Simulation summary

ordered Mg₀.₂₅Zn₀.₇₅Te [P-42m], in the unit cell of MnZn₃Te₄ by r²SCAN => highest zone-centre vibration of the computed cell 285.4 cm⁻¹
Cu₂ScAlSe₄ [I-42m], +1.5% (001) biaxial strain, out-of-plane dimension fixed by r²SCAN => static dielectric constant 10
TiV₂C [Cmcm] by r²SCAN => electron-phonon coupling constant λ 0.533, electrons' mean free path at 300 K 3.273 nm
Li₂TlSbBr₆ [R-3] by optB88-vdW (remark: doubtful) => electron effective mass 0.66 m_e
lithium triniobate [Cm], under 2 GPa by r²SCAN => volume 13 Å³/atom [observed: LiNb3O8 (P21/c) at ambient pressure: volume 11.40 Å³/atom (diffraction)]
HfZrZnAg [P4mm] by PET-MAD-S 1.6 (machine-learned potential) (remark: doubtful: it relaxed to a cell whose proportions differ from the given one's by over 8%) => bulk modulus 103 GPa
Ta₂TiMo₃ [P4/mmm] by LAK => volume 17 Å³/atom
PdPtAg₁₀ [C2/m] by GGA-PBEsol => longitudinal speed of sound in a polycrystal 4.035 km/s, transverse speed of sound in a polycrystal 1.876 km/s, elastic Debye temperature 248.4 K
VAu₂ [I4/mmm] by HISS (remark: not the ground state; doubtful) => lowest optical phonon at the zone centre (negative if imaginary) 100.9 cm⁻¹
TaRu₂Ti [Fm-3m] by BEEF-vdW => volume 15 Å³/atom
copper(I) tetracyanoborate [P-43m] by r²SCAN+D4 (remark: without LO-TO splitting) => highest zone-center phonon 2329 cm-1
HfZrTiN₃ [P-3m1] by HSEsol => density of states within about 0.4 eV of the Fermi level 0.290 states/eV per atom
Ti₂CSi MAX phase, (0001)-plane biaxial strain: +1% by HISS => calculated band gap 0.0 eV
LaInS₃ [Pnma] by GGA-PBEsol => mean electronic relative permittivity 8.684, long-wavelength refractive index (mean over directions) 2.947
Rb₄HFBr₂ [P2/m] by r²SCAN => static dielectric constant 6
Au₃AlGa₂O₆ [C2/m] by HISS => calculated smallest direct gap 2.471 eV
WNbAl₁₀ [P312] by GGA-PBEsol => lowest optical phonon at the zone centre (negative if imaginary) 124.7 cm⁻¹, resistivity from phonons at 300 K (in the basal plane) 18.79 μΩ cm, resistivity from phonons at 300 K (along c) 36.06 μΩ cm, electron-phonon coupling constant λ 0.215, electrons' mean free path at 300 K 14.22 nm
Ca2SeTe [R-3m] by HSE => calculated band gap 2.4 eV
CaCu₂Ge₂ [I4/mmm] by r²SCAN => formation energy -0.4 eV/atom
ordered Mg₀.₅Zn₀.₂₅Cd₀.₂₅S [I-4] by LDA+U => bulk modulus 68 GPa
InGa3N3As [Cm], +2% biaxial strain in the (010) plane by PET-OMat-S (machine-learned potential) => volume 16 Å³/atom
Au2HgPbTe4 [I-42m] by GGA-PBEsol (remark: without LO-TO splitting) => highest zone-center phonon 143 cm-1
HfGe2 [Cmcm] by HISS => calculated band gap 0.0 eV [observed: band gap 0 eV (a metal, no gap)]
ScAuAg [I4mm], under uniaxial strain of -1% in the [110] direction by r²SCAN+SOC => density of states within about 0.2 eV of the Fermi level 0.345 states/eV per atom, mean Fermi velocity 5.647 10⁵ m/s, energy relative to the unstrained cell 1.084 meV/atom, uniaxial stress, positive in tension -1.879 GPa